Computed values

r²SCAN+rVV10 run on La6TcCo (P-31m) finished: atomic volume = 31.1 Å3/atom
r²SCAN+U run on NiV2O6 (C2/c) finished: atomic volume = 13.1 Å3/atom; vs expt.: NiV2O6 (P-1): volume 10.88 Å³/atom (diffraction)
r²SCAN+rVV10 run on orthorhombic LaGaBiSb (#20) finished: atomic volume = 28.6 Å3/atom
HSE06 run on monoclinic lithium scandium bromide (#5) finished: atomic volume = 26.3 Å3/atom
r²SCAN run on orthorhombic CuPdS2 (#53) finished: atomic volume = 18.4 Å3/atom
r²SCAN run on rhombohedral CdGa10O16 (#160) finished: atomic volume = 10.7 Å3/atom
r²SCAN run on AgAlCr4Se8 (F-43m) finished: atomic volume = 21.5 Å3/atom
r²SCAN+rVV10 run on monoclinic NaAsS2 (#14) finished: atomic volume = 22.6 Å3/atom; vs expt.: volume 23.13 Å³/atom (diffraction)
r²SCAN+U run on monoclinic K2MoF5 (#15) finished: atomic volume = 17.6 Å3/atom
vdW-DF-cx run on rhombohedral Sb2SiTe4 (#166) finished: atomic volume = 29.6 Å3/atom
HSE06 run on monoclinic Hf6PtC4 (#12) finished: atomic volume = 15.4 Å3/atom
r²SCAN run on Sc4SiS2 (C2/m) finished: atomic volume = 20.2 Å3/atom